Q: What does G0W0+BSE give for trigonal Zr₂Al₂BaO₈ (space group P3̄, trigonal)?
A: The exciton binding energy (lowest direct state) is 0.971 eV and the BSE refractive index at 589 nm is 1.789.

Q: What does HSE06+BSE give for A-type Gd₂O₃ (remark: doubtful)?
A: The exciton binding energy (lowest direct state) is 0.785 eV.

Task: estimate the HSE06+BSE result for monoclinic C₇H₅P (space group Pc, monoclinic) (-0.5% strain applied along the [010] axis) (remark: doubtful: the cell may not be fully relaxed).
Answer: exciton binding energy (lowest direct state) 1.648 eV

Task: estimate the HSE06+BSE result for zircon-type VBiO₄ (biaxially strained by +1.6% in the (100) plane).
Answer: exciton binding energy (lowest direct state) 0.624 eV, energy of the lowest optically active exciton 3.440 eV and BSE refractive index at 589 nm 2.443
Experiment gives unstrained VBiO4 (phase not stated) a refractive index of 2.45 (single crystal, at 670 nm, mean refractive index).

Task: estimate the G0W0+BSE result for rhombohedral GaScY₂O₆ (space group R3̄, rhombohedral) (in the Y₂ScAlO₆ lattice).
Answer: exciton binding energy (lowest direct state) 0.777 eV, energy of the lowest optically active exciton 6.399 eV, R at 589 nm 11.74 % and 589 nm refractive index 2.042

Q: What does HSE06+BSE give for ZnN6 (space group C2) (+0.8% biaxial strain in the (010) plane)?
A: The exciton binding energy (lowest direct state) is 2.603 eV and the energy of the lowest optically active exciton is 4.184 eV.

Q: What does HSE06+BSE give for monoclinic Ta₂MgO₆ (space group C2/m, monoclinic) (in the MgV₂O₆ lattice)?
A: The exciton binding energy (lowest direct state) is 1.811 eV, the energy of the lowest optically active exciton is 4.265 eV, the R at 589 nm is 10.37 % and the 589 nm refractive index is 1.950.
In experiments on unstrained Ta2MgO6 (P42/mnm), the refractive index is 2.07 (in the basal plane, direct focusing in a polarizing microscope).

Q: What does HSE06+BSE give for CClN (space group Pmmn) (at 1.5 GPa)?
A: The exciton binding energy (lowest direct state) is 3.225 eV, the energy of the lowest optically active exciton is 4.998 eV and the BSE refractive index at 589 nm is 1.772.

Q: What does HSE06+BSE give for KClF6 (space group R-3m)?
A: The exciton binding energy (lowest direct state) is 2.791 eV and the energy of the lowest optically active exciton is 1.778 eV.

Q: What does HSE06+BSE give for cubic YbTlF₃ (space group Pm3̄m, cubic)?
A: The exciton binding energy (lowest direct state) is 0.810 eV, the energy of the lowest optically active exciton is 4.886 eV, the onset of the high-absorption region (α ≥ 10/μm) is 4.668 eV, the R at 589 nm is 9.284 % and the 589 nm refractive index is 1.876.

Q: What does HSE06+BSE give for CS14 (space group R-3m) (at 1.5 GPa)?
A: The exciton binding energy (lowest direct state) is 1.137 eV and the energy of the lowest optically active exciton is 3.104 eV.

Task: estimate the HSE06+BSE result for orthorhombic CH₃SiNO (space group Pnma, orthorhombic) (in the CH₃GeNO lattice).
Answer: exciton binding energy (lowest direct state) 2.798 eV, energy of the lowest optically active exciton 6.161 eV and BSE refractive index at 589 nm 1.689

Q: What does HSE06+BSE give for MgB2GeO6 (space group R-3)?
A: The exciton binding energy (lowest direct state) is 0.875 eV, the energy of the lowest optically active exciton is 5.973 eV, the onset of the high-absorption region (α ≥ 10/μm) is 5.840 eV, the R at 589 nm is 8.943 % and the 589 nm refractive index is 1.853.

Task: estimate the G0W0+BSE result for orthorhombic AlOBr (space group Pmmn, orthorhombic).
Answer: exciton binding energy (lowest direct state) 0.869 eV, energy of the lowest optically active exciton 6.593 eV and BSE refractive index at 589 nm 1.873

Q: What does HSE06+BSE give for monoclinic MgBH₅ (space group C2/c, monoclinic)?
A: The exciton binding energy (lowest direct state) is 1.207 eV, the energy of the lowest optically active exciton is 5.102 eV and the BSE refractive index at 589 nm is 1.871.

Q: What does G0W0+BSE give for cubic CSe₂ (space group Pa3̄, cubic)?
A: The exciton binding energy (lowest direct state) is 1.778 eV, the energy of the lowest optically active exciton is 3.184 eV and the BSE refractive index at 589 nm is 2.061.